## wurtzite-derived Mg2SbN3 (Cmc21)
an optimally tuned hybrid with spin-orbit coupling results
calculated electronic band gap: 3.1 eV

## Sr3Nb6O11 (P-3m1)
HSE06 results
calculated electronic band gap: 1.4 eV

## MgMn2As2 (P-3m1)
HSE06 results
calculated electronic band gap: 1.6 eV

## CdZn3O4 (P-43m)
HSE06 results
calculated electronic band gap: 1.9 eV
observed: CdZn3O4 (alloy, P63mc): band gap = 2.46 eV (film, near-band-edge luminescence)

## KNa2Sb (Fm-3m)
HSE06 with spin-orbit coupling results
calculated electronic band gap: 1.3 eV
observed: band gap = 1.0 eV (cubic, AlCu2Mn type, p-type)

## Hf3Ge2 (P4/mbm)
r2SCAN results
calculated electronic band gap: 0.0 eV
observed: band gap = 0 eV (metallic, no gap)

## CsLiBrCl (P4/nmm)
HSE06 results
calculated electronic band gap: 6.2 eV

## Li4Ca3P4 (Immm)
DD-RSH-CAM results
calculated electronic band gap: 0.7 eV

## Ba3(BO3)P (P6_3/mmc)
HSE06 results
calculated electronic band gap: 2.2 eV

## GeTa2O6 (C2/c)
HSE06 results
calculated electronic band gap: 3.4 eV

## CdZnSn2Sb4 (I-4)
r2SCAN+rVV10 results
remark: without spin-orbit coupling
calculated electronic band gap: 0.1 eV

## Hf3TiO8 (P-1)
DD-r2SCANH with spin-orbit coupling results
calculated electronic band gap: 5.1 eV

## Cd6PdO8 (Fm-3m)
HSE06 results
calculated electronic band gap: 1.5 eV

## RbAgCl4 (C2/c)
HSE06 results
calculated electronic band gap: 2.2 eV

## Sr2SF2 (P-3m1)
HSE06 results
calculated electronic band gap: 4.6 eV

## CaZn2O3 (Immm)
HSE06 results
calculated electronic band gap: 3.0 eV

## CaB2C6 (Amm2)
HSE06 results
calculated electronic band gap: 0.9 eV

## NaBeSb (P6_3/mmc)
HSE06 results
calculated electronic band gap: 1.5 eV

## Sc2Zr (C2/m)
r2SCAN results
calculated electronic band gap: 0.0 eV

## Mg2PbSiAs4 (I-4)
HSE06 results
calculated electronic band gap: 1.2 eV

## Cr2B3 (Cmcm)
r2SCAN results
calculated electronic band gap: 0.0 eV

## BeIn2Te4 (I-4)
r2SCAN+rVV10 results
calculated electronic band gap: 1.3 eV

## CsUNbO6 (P2_1/c)
r2SCAN results
calculated electronic band gap: 2.7 eV

## DySnSbO6 (P312)
HSE06 results
remark: 4f levels left out
calculated electronic band gap: 5.0 eV

## GeSiO4 (P3121)
r2SCAN results
calculated electronic band gap: 5.2 eV

## DyHCl2 (P2_1/m)
HSE06 results
remark: 4f levels left out
calculated electronic band gap: 4.3 eV

## Mg2Sn2AsP3 (C2)
HSE06 results
calculated electronic band gap: 1.9 eV

## TiGeO4 (I41/amd)
HSE06 results
calculated electronic band gap: 4.3 eV

## brownmillerite barium indium oxide
r2SCANh results
calculated electronic band gap: 2.1 eV
observed: optical gap = 2.94 eV (at an unstated temperature, by diffuse reflectance spectroscopy, on a polycrystal)

## Sr2DyMoO6 (P2_1/c)
HSE06 results
remark: 4f levels left out
calculated electronic band gap: 1.2 eV

## Ca2LaN2 (R-3m)
PBEsol results
calculated electronic band gap: 0.0 eV

## Dy2Sn2O7 (Fd-3m)
HSE06 results
remark: 4f levels left out
calculated electronic band gap: 4.5 eV